Formula; Symmetry; System; Theory; Remark; Result; measured
monoclinic BaSr₂NiO₄; C2/c; -; rev-vdW-DF2; -; largest single-site spin moment (m_max) 1.253 μB; -
trigonal HfVPtS₆; P3m1; -; r²SCAN+rVV10; -; largest single-site spin moment (m_max) 1.314 μB; -
cubic TaRuNi₄; F4̄3m; -; GGA-PBEsol; -; "largest single-site spin moment (m_max) 0.308 μB; Poisson's ratio from the Hill-averaged bulk and shear moduli 0.292; aggregate compressional wave velocity V_P 6.029 km/s; polycrystalline shear wave velocity 3.269 km/s; θ_D from the mean sound velocity 476.8 K"; -
tetragonal MnGaSn; I4mm; -; HSE; not the ground state; largest single-site spin moment (m_max) 3.690 μB; -
tetragonal Sr₂MnSnO₆; I4/m; -; AK13; -; largest single-site spin moment (m_max) 2.900 μB; -
orthorhombic CoAlF₅; Immm; -; GGA-PBEsol; -; largest single-site spin moment (m_max) 2.599 μB; -
rhombohedral OsTlCl₆; R3̄m; -; MVS; -; largest single-site spin moment (m_max) 2.035 μB; -
cubic Sr₆AlFeO₂; Fm3̄m; [111] axis strained uniaxially by -0.5%; HSE; -; largest single-site spin moment (m_max) 2.965 μB; -
rhombohedral LiFeF₆; R3̄; -; r²SCAN; doubtful: two programs disagree under PBEsol; largest single-site spin moment (m_max) 2.387 μB; -
rhombohedral RbCeS₂; R3̄m; [11̄00] axis strained uniaxially by -1.2%; HSE; -; "largest single-site spin moment (m_max) 0.984 μB; energy relative to the unstrained structure 1.015 meV per atom; uniaxial tensile stress (negative in compression) -0.797 GPa"; -
double perovskite Ba₂HoSbO₆; -; -1.5% biaxial strain parallel to (001); r²SCAN; not the ground state; "largest single-site spin moment (m_max) 3.904 μB; energy relative to the unstrained structure 7.019 meV per atom; mean in-plane stress (negative in compression) -5.179 GPa"; -
tetragonal ErLuV₂O₈; I4̄; -; PBEsol+SOC; -; "largest single-site spin moment (m_max) 2.737 μB; magnitude of the largest atomic orbital magnetic moment 3.293 μB"; -
rhombohedral CrWF₆; R3̄; -; MVS; -; largest single-site spin moment (m_max) 2.713 μB; -
trigonal ordered MnSe₀.₁₂₅Te₀.₈₇₅; P3m1; -; LDA; not the ground state; largest single-site spin moment (m_max) 4.863 μB; -
tetragonal CsCoO₂; P4/nmm; -; r²SCAN+SOC; not the ground state; "largest single-site spin moment (m_max) 2.946 μB; magnitude of the largest atomic orbital magnetic moment 0.078 μB"; CsCoO2 (Cmce): ordered moment 2.628 μB (for Co, 300 K, neutron powder diffraction)
tetragonal manganese monosulfide; I4̄m2; -; LDA; -; largest single-site spin moment (m_max) 3.749 μB; MnS (α, Fm-3m): ordered moment 5 μB (for Mn, 4.2 K)
monoclinic LiLu₂RuO₆; P2₁/c; [010] axis strained uniaxially by -0.8%; GGA-PBEsol; -; "largest single-site spin moment (m_max) 1.618 μB; energy relative to the unstrained structure 0.360 meV per atom; uniaxial tensile stress (negative in compression) -1.331 GPa"; -
LiFeZr2O6; R3; -; r²SCAN+rVV10; -; largest single-site spin moment (m_max) 4.058 μB; -
trigonal LaRuBiO₆; P312; -; optB88-vdW; -; largest single-site spin moment (m_max) 1.419 μB; -
monoclinic YVOSe₂; C2/m; 2.5 GPa; HSE; -; largest single-site spin moment (m_max) 1.898 μB; -
1T-Gd₂CCl₂; P3̄m1; -; rVV10; -; largest single-site spin moment (m_max) 6.930 μB; -
rhombohedral PbMnF₆; R3̄m; -; vdW-DF-C09; -; largest single-site spin moment (m_max) 2.631 μB; -
triclinic AgMnInTe₃; P1; +1.5% biaxial strain parallel to (100); r²SCAN+rVV10; -; largest single-site spin moment (m_max) 4.476 μB; -
trigonal NaRuF₆; P312; -; SCAN; -; largest single-site spin moment (m_max) 2.184 μB; -